With HSEsol, we obtain for the titania-II(100) surface [Pbcn] (4.5 Å film) a computed band gap of 4.65 eV. Measurements on TiO2 (Pbcn) find an optical gap of 3.18 eV (nanostructure, roughly, taken as an indirect gap, at an unstated temperature, by EELS and diffuse reflectance, on a nanocrystalline powder).
With HSE06@PBE, we obtain for Cd1 Mg1 Se2 [Cm] a computed band gap of 2.24 eV.